DFT results

| Crystal | Space group | System | Method | Calculated bandgap [eV] | measured |
|---|---|---|---|---|---|
| AlB2-type HfB2 | P6/mmm, No. 191 | (11-20) slab, 9.4 Å film | r2SCAN+rVV10 | 0.0 | bulk HfB2 (P6/mmm): band gap = 0 eV (a metal, no gap) |
| B2NP | R3m | (11-20) surface, 5.8 Å film | DFT (LDA) | 1.1 | - |
| HfSiO4 | C2, No. 5 | - | PBE0 | 7.0 | HfSiO4 (amorphous): band gap = 6.0 eV |
| Ru2GeSi | P21 | (001) surface, 4.8 Å film | DFT-HSE06 | 0.0 | bulk RuSi0.5Ge0.5 (alloy, P213): band gap = 0.2 eV (electrical transport) |
| ordered W0.5Mo0.5O3 | Pmn21, No. 31 | two-dimensional structure, 2 layers | r2SCAN+rVV10 | 1.6 | - |
| ordered In0.5Ga0.5Sb | P3m1, No. 156 | (11-20) slab, 9.1 Å film | DFT-PBE | 0.9 | bulk In0.5Ga0.5Sb (alloy, F-43m): band gap = 0.43 eV |
| chalcopyrite CuTlSe2 | - | - | SCAN | 0.0 | - |
| In2AlSb2As | P3m1 | (11-20) surface, 4.4 Å film | DFT-PBEsol | 1.4 | - |
| Cs3RbIrCuC4 | P3m1, No. 156 | - | HSE03 | 1.3 | - |
| beta-InSe | - | two-dimensional structure, 1 layer | r2SCAN+D3(BJ) | 2.0 | InSe (P63/mmc): band gap = 1.34 eV (as the energy of the lowest free exciton, at 17 K, by optical absorption, on a single crystal) |
| VTaO4 | Pmn21, No. 31 | - | DFT (LDA) | 0.0 | - |
| orthorhombic CsPbBr3 | - | (010) slab, 9.1 Å film | revTPSS | 3.4 | - |